Formula & Space group & Functional & Remark & Result & experiment \\
\hline
PuPb3 & Pm-3m & DFT (r2SCAN) & - & largest atomic moment 5.41 μB; magnetisation 0.00 T; size of the spin polarisation at Fermi level 0.00 %; lead of parallel spins over the best other order -48 meV per magnetic atom & - \\
ScTi16Fe15 & Fm-3m & DFT (r2SCAN) & - & largest atomic moment 1.96 μB; magnetisation 0.13 T; size of the spin polarisation at Fermi level 14 % & - \\
Ca$_8$C & Fm$\bar{3}$m, No. 225 & DFT (r2SCAN) & - & largest atomic moment 0.09 μB; magnetisation 0.05 T; size of the spin polarisation at Fermi level 9 % & - \\
δ-vanadium(III) nitride & - & DFT (r2SCAN) & - & largest atomic moment 1.05 μB; magnetisation 0.00 T; size of the spin polarisation at Fermi level 0.00 %; lead of parallel spins over the best other order -141.1 meV per magnetic atom & - \\
Hf$_{14}$ZrVO$_{32}$ & P1, No. 1 & DFT (r2SCAN) & the magnetic order is undecided & largest atomic moment 0.81 μB; magnetisation 0.02 T; lead of parallel spins over the best other order 0.0 meV per magnetic atom & - \\
GdHfRh2 & P4/mmm & DFT (r2SCAN) & the magnetic order is undecided & largest atomic moment 7.13 μB; magnetisation 1.13 T; size of the spin polarisation at Fermi level 22 %; lead of parallel spins over the best other order 4 meV per magnetic atom & - \\
Fe$_3$Ni$_{13}$ & P$\bar{6}$m2, No. 187 & DFT (r2SCAN) & - & largest atomic moment 3.15 μB; magnetisation 1.24 T; size of the spin polarisation at Fermi level 64 %; lead of parallel spins over the best other order 35 meV per magnetic atom & - \\
Bi$_8$Ir$_7$O$_{29}$(BO$_3$) & P1, No. 1 & r2SCANh & the magnetic order is undecided & largest atomic moment 0.82 μB; magnetisation 0.04 T & - \\
SrBiMnFeO$_6$ & R3, No. 146 & r2SCAN+U+rVV10 & - & largest atomic moment 3.92 μB; magnetisation 0.81 T; lead of parallel spins over the best other order 17 meV per magnetic atom & - \\
barium manganese arsenide & I4/mmm, No. 139 & DFT (r2SCAN) & - & largest atomic moment 3.94 μB; magnetisation 0.00 T; lead of parallel spins over the best other order -439 meV per magnetic atom & ordered moment = 3.88 μB (tetragonal ThCr2Si2-type, for Mn, 10 K, neutron powder diffraction) \\
MnAl6Si2 & P-62m & DFT (r2SCAN) & - & largest atomic moment 1.72 μB; magnetisation 0.00 T; size of the spin polarisation at Fermi level 0.00 %; lead of parallel spins over the best other order -14 meV per magnetic atom & - \\
Co$_2$Ge$_3$ & C2/c, No. 15 & DFT (r2SCAN) & the magnetic order is undecided & largest atomic moment 0.10 μB; magnetisation 0.03 T; size of the spin polarisation at Fermi level 42 %; lead of parallel spins over the best other order 1 meV per magnetic atom & - \\
ScFe$_4$Si$_2$ & Pnnm, No. 58 & DFT (r2SCAN) & - & largest atomic moment 2.43 μB; magnetisation 0.00 T; size of the spin polarisation at Fermi level 0.00 %; lead of parallel spins over the best other order -7 meV per magnetic atom & - \\
MnGe2Se4 & Pnma & DFT (r2SCAN) & - & largest atomic moment 4.41 μB; magnetisation 0.00 T; lead of parallel spins over the best other order -22 meV per magnetic atom & - \\
Li$_7$W$_5$O$_{16}$ & Cm, No. 8 & DFT (r2SCAN) & the magnetic order is undecided & largest atomic moment 0.16 μB; magnetisation 0.04 T; lead of parallel spins over the best other order -1 meV per magnetic atom & - \\
Mn$_3$Ge$_5$Br$_{16}$ & C2/m, No. 12 & hybrid DFT (HSE06) & the magnetic order is undecided & largest atomic moment 4.57 μB; magnetisation 0.07 T; lead of parallel spins over the best other order 0.0 meV per magnetic atom & - \\
CaMn$_4$O$_8$ & P$\bar{1}$, No. 2 & r2SCAN+U & - & largest atomic moment 3.29 μB; magnetisation 0.00 T; lead of parallel spins over the best other order -25 meV per magnetic atom & - \\
Sc$_6$NiSb$_2$ & P$\bar{6}$2m, No. 189 & DFT (r2SCAN) & - & largest atomic moment 0.44 μB; magnetisation 0.25 T; size of the spin polarisation at Fermi level 32 %; lead of parallel spins over the best other order 10.7 meV per magnetic atom & - \\
LiTi2O4 & P-1 & r2SCAN+U & the magnetic order is undecided & largest atomic moment 0.61 μB; magnetisation 0.00 T; lead of parallel spins over the best other order -1 meV per magnetic atom & - \\
CuMn$_2$O$_6$ & P$\bar{3}$1m, No. 162 & r2SCAN+U+rVV10 & - & largest atomic moment 2.51 μB; magnetisation 0.42 T; size of the spin polarisation at Fermi level 100 %; lead of parallel spins over the best other order -75 meV per magnetic atom & - \\
Cu$_8$Ir(BC$_2$N$_2$)(BC$_4$N$_4$)$_7$(CN)N & P1, No. 1 & DFT (r2SCAN) & the magnetic order is undecided & largest atomic moment 0.31 μB; magnetisation 0.01 T; lead of parallel spins over the best other order 0.0 meV per magnetic atom & - \\
Ca3TiV12O32 & C2/m & hybrid DFT (HSE06) & the magnetic order is undecided & largest atomic moment 1.45 μB; magnetisation 0.11 T; lead of parallel spins over the best other order 1 meV per magnetic atom & - \\
TaNiAl & Amm2 & DFT (r2SCAN) & the magnetic order is undecided & largest atomic moment 0.43 μB; magnetisation 0.00 T; size of the spin polarisation at Fermi level 0.00 %; lead of parallel spins over the best other order 0.0 meV per magnetic atom & - \\
MgZr$_4$N & C2/c, No. 15 & DFT (r2SCAN) & the magnetic order is undecided & largest atomic moment 0.10 μB; magnetisation 0.08 T; size of the spin polarisation at Fermi level 10 % & - \\
Sc$_5$Ga$_3$ & C2/m, No. 12 & DFT (r2SCAN) & the magnetic order is undecided & largest atomic moment 0.04 μB; magnetisation 0.02 T; size of the spin polarisation at Fermi level 12 % & - \\
ZrNb$_2$Te$_6$ & C2/m, No. 12 & r2SCAN+D4 & - & largest atomic moment 0.42 μB; magnetisation 0.00 T; size of the spin polarisation at Fermi level 0.00 %; lead of parallel spins over the best other order -16 meV per magnetic atom & - \\
dichromium phosphide & P$\bar{6}$2m, No. 189 & r2SCAN+rVV10 & - & largest atomic moment 3.03 μB; magnetisation 0.29 T; size of the spin polarisation at Fermi level 58 % & - \\
Rb$_{16}$K$_7$MgRh$_8$Cl$_{48}$ & Cm, No. 8 & HSEsol & the magnetic order is undecided & largest atomic moment 0.71 μB; magnetisation 0.00 T & - \\
1T-chromium diselenide & - & vdW-DF-cx & - & largest atomic moment 2.08 μB; magnetisation 0.00 T; size of the spin polarisation at Fermi level 0.00 %; lead of parallel spins over the best other order -11 meV per magnetic atom & - \\
Na$_2$FeF$_5$ & C2/c, No. 15 & hybrid DFT (HSE06) & - & largest atomic moment 4.09 μB; magnetisation 0.00 T; lead of parallel spins over the best other order -20 meV per magnetic atom & - \\
Ca$_6$MoO$_8$ & Fm$\bar{3}$m, No. 225 & r2SCAN+U+rVV10 & - & largest atomic moment 1.11 μB; magnetisation 0.00 T; lead of parallel spins over the best other order -3 meV per magnetic atom & - \\
CsZnF4 & C2/c & DFT (r2SCAN) & - & largest atomic moment 0.30 μB; magnetisation 0.00 T; lead of parallel spins over the best other order -11 meV per magnetic atom & - \\